Experiment gives GeSe (Pnma) a band gap of 1.2 eV (optical). α-GeSe was studied in DFT-PBE, where its computed energy band gap equals 0.62 eV.

In the lab, Ni5Y (P6/mmm) shows a band gap of 0 eV (Haucke compound, a metal, no gap). CaCu5-type Ni₅Y was studied in rSCAN, where its computed energy band gap equals 0.00 eV.